| Compound | Space group | System | observed | Method | Average volume per atom [Å3/atom] |
|---|---|---|---|---|---|
| BaO | P63mc | - | - | LDA | 22.7 |
| Cs<sub>2</sub>NaZnF<sub>6</sub> | #225 | at 4 GPa | - | OFR2 | 15.0 |
| Ag<sub>2</sub>VPO<sub>6</sub> | #12 | - | volume 12.33 Å³/atom (diffraction) | MACE-MPA-0 (machine-learned potential) | 13.3 |
| Al<sub>3</sub>NP<sub>2</sub> | #186 | at 2.5 GPa | - | BLYP | 17.6 |
| TiAu<sub>2</sub> | #139 | +1.6% uniaxial strain along [100] | unstrained TiAu2 (I4/mmm): volume 16.74 Å³/atom (diffraction) | GGA-PBEsol | 16.4 |
| Ge<sub>3</sub>PbC<sub>4</sub> | #187 | - | - | r2SCAN+rVV10 | 17.2 |
| MgPtPdAl | #216 | - | - | LDA | 14.3 |
| PtAg<sub>4</sub>Sn | #12 | - | - | GGA-PBEsol | 17.1 |
| AgCuZnSiSe4 | I-4 | - | - | r²SCAN | 22.6 |
| Sc<sub>2</sub>Se<sub>3</sub> | #167 | - | - | PET-MAD-S 1.6 (machine-learned potential) | 24.4 |
| RhNiCu | P3m1 | - | - | HSE | 12.6 |
| BaFeRhP<sub>2</sub> | #119 | -0.5% uniaxial strain along [001] | - | PET-OMat-S (machine-learned potential) | 19.2 |
| NaCdIrH<sub>6</sub> | #216 | - | - | BLYP+D3(BJ)+SOC | 9.0 |
| Cd<sub>5</sub>ZnO<sub>6</sub> | #115 | - | - | r²SCAN | 19.0 |
| HfPt<sub>3</sub>S<sub>8</sub> | #164 | +1.5% biaxial strain in the (0001) plane | - | MACE-MPA-0+D3(BJ) (machine-learned potential) | 19.2 |
| HfNb<sub>2</sub>Mo | #123 | - | - | GGA-PBEsol | 17.8 |